Simulation summary

formula & space group & case & measured & functional & remark & result \\
\hline
TiNbSi3C5 & P3m1 & - & - & LDA & - & calculated band gap 0.00 eV \\
triclinic Sb$_2$SnSe$_5$ & #1 & - & - & GW (G₀W₀@HSE06) & - & calculated smallest direct gap 2.710 eV \\
rock-salt InN & - & under +6.75% shear between [110] and [001] & - & HSE06 & - & mean distance to the nearest neighbour 2.320 Å; shortest distance from N to its first shell of neighbours 2.320 Å; longest distance from N to its first shell of neighbours 2.321 Å \\
monoclinic Ag$_4$SiGeS$_6$ & #8 & - & - & LDA & - & energy of formation -0.36 eV/atom \\
tetragonal CsKH$_2$I$_4$ & #97 & at a pressure of 2 GPa & - & HSE06 & - & calculated smallest direct gap 4.726 eV \\
tetragonal BSi$_2$As & #122 & at a pressure of 4.5 GPa & - & vdW-DF3-opt2 & without LO-TO splitting & top optical phonon 768 cm-1 \\
tetragonal Y$_2$MnZnC & #123 & - & - & HSE06 & doubtful: it relaxed to a cell whose proportions differ from the given one's by over 8% & volume 19.9 Å³/atom \\
tetragonal ZrHf$_2$Ru & #99 & - & - & HSE06 & - & bulk modulus 134 GPa \\
InGa3AlN5 & R3m & +0.8% biaxial strain in the (0001) plane & - & PBEsol & - & energy relative to the unstrained cell 1.812 meV/atom; mean in-plane stress, positive in tension 2.992 GPa \\
cubic MgZnAg$_2$ & #225 & - & - & r2SCAN & - & phonon-limited resistivity at 300 K 4.7 μΩ cm \\
10H-ZnS & P63mc & -0.75% biaxial strain in the (11-20) plane & unstrained ZnS (10-layer polytype, P63mc): volume 19.76 Å³/atom (diffraction) & PBEsol & - & volume 19.1 Å³/atom \\
trigonal YbIn$_2$Sb$_2$ & #164 & - & - & PBEsol & - & lowest optical phonon at the zone centre (negative if imaginary) 39.57 cm⁻¹ \\